With PET-OMAD-S+D3(BJ) (machine-learned potential), we obtain for trigonal BeZn3S4 (space group P3m1) a K_0 of 86 GPa.
Calculations on orthorhombic CsMgZn3Sb3 (space group Pmm2) (constrained to the CsMgZn3As3 lattice) with PBEsol (remark: without LO-TO splitting) yield a top zone-centre optical mode of 298 cm-1.
Calculations on hexagonal GaAg3 (space group P-6m2) (constrained to the AuAg3 lattice) with r²SCAN (remark: doubtful) yield a Fermi velocity averaged over the Fermi surface of 11.45 10⁵ m/s.
With SevenNet-0 (machine-learned potential), we obtain for orthorhombic BaCaCdSb2 (space group Cmc21) (remark: without LO-TO splitting) a top zone-centre optical mode of 148 cm-1.
Calculations on ScCdAg2 (space group P4mm) with PBEsol yield a near-Fermi-level density of states (DOS, window half-width ≈ 0.2 eV) of 0.660 states/eV per atom, a Fermi velocity averaged over the Fermi surface of 4.074 10⁵ m/s, a G_H of 27.84 GPa, an E_Hill of 75.86 GPa, a C11 of 102.1 GPa and a C12 of 92.37 GPa.
Calculations on Z-phase TaCrN (space group P4/nmm) with TPSS yield a near-Fermi-level density of states (DOS, window half-width ≈ 0.2 eV) of 0.363 states/eV per atom.
With PBEsol+DMFT, we obtain for Y2RhCdAl4 (space group Amm2) a largest persistent d-electron local moment in the paramagnet of 0.036 μB, a max. instantaneous d moment of 1.152 μB and a mass enhancement m*/m of 1.010.
With PBEsol, we obtain for trigonal Mg2B (space group P-3m1) a K_0 of 66 GPa.
With PET-OMAD-S (machine-learned potential), we obtain for ZrSnTaSe4Te2 (space group Cm) a formation energy of -0.68 eV atom⁻¹.
Calculations on rhombohedral Li2Cd2PBi (space group R3m) with LDA yield a near-Fermi-level density of states (DOS, window half-width ≈ 0.2 eV) of 0.050 states/eV per atom.
With r²SCAN, we obtain for rhombohedral K2BaSnI6 (space group R3) (uniaxially strained by +1.6% along [11-20], zero transverse strain) an E(ε) − E(0) of 0.790 meV/atom and a tension-positive uniaxial stress of 0.321 GPa.
Calculations on Sc3CoIrSn (space group I4/mmm) with LDA yield a total magnetic moment per atom of 0.00 μB per atom.
Calculations on cubic ScRhCu4 (space group F-43m) (constrained to the TiRhCu4 lattice) with HISS yield a near-Fermi-level density of states (DOS, window half-width ≈ 0.2 eV) of 0.461 states/eV per atom.
Calculations on orthorhombic LaCeIr2Ga6 (space group Amm2) (under biaxial strain of +2% in the (001) plane) with PBEsol+SOC yield a near-Fermi-level density of states (DOS, window half-width ≈ 0.2 eV) of 1.324 states/eV per atom.
Calculations on tetragonal Mg2AgInSe4 (space group I-42m) (under biaxial strain of +1.5% in the (100) plane, other dimensions fixed) with EV93 yield a mean electronic dielectric constant ε_∞ of 5.484 and an orientationally averaged refractive index in the long-wavelength limit of 2.342.
Calculations on V3Si2Ge4 (space group C2) with optB88-vdW (remark: doubtful: it includes the strain energy of another functional's geometry) yield a mixing enthalpy with respect to P6222 VGe2 and P6222 VSi2 of 26.51 meV/atom.
Calculations on CdHg2Zn2Se5 (space group I-4m2) (-1% biaxial strain in the (001) plane) with r²SCAN yield a volume of 26.3 Å^3/atom.
With PET-MAD-S 1.6 (machine-learned potential), we obtain for ZrPdAuSn (space group F-43m) a lowest q = 0 optical phonon frequency ν_opt (minus sign if imaginary) of 60.37 cm-1.
Calculations on BaCu2O2 (space group I41/amd) with r²SCAN+D3(BJ) yield a volume of 16.2 Å^3/atom. Experiment gives it a volume of 16.48 Å³/atom (diffraction).
Calculations on ZrTiZn (space group I4mm) (on the lattice of ZrTiAg) with r²SCAN yield a near-Fermi-level density of states (DOS, window half-width ≈ 0.2 eV) of 1.125 states/eV per atom and a Fermi velocity averaged over the Fermi surface of 2.618 10⁵ m/s.
Calculations on triclinic CdZrPbO5 (space group P-1) with r²SCAN yield a formation energy of -2.01 eV atom⁻¹.
With PBEsol, we obtain for hexagonal Zr3IrNi2Zn3 (space group P-62m) a formation energy of -0.48 eV atom⁻¹.
With LDA+U, we obtain for BVO4 (space group I-4) a volume of 13.2 Å^3/atom.
With PBEsol, we obtain for trigonal ZrVCSi (space group P-3m1) a formation energy of -0.67 eV atom⁻¹.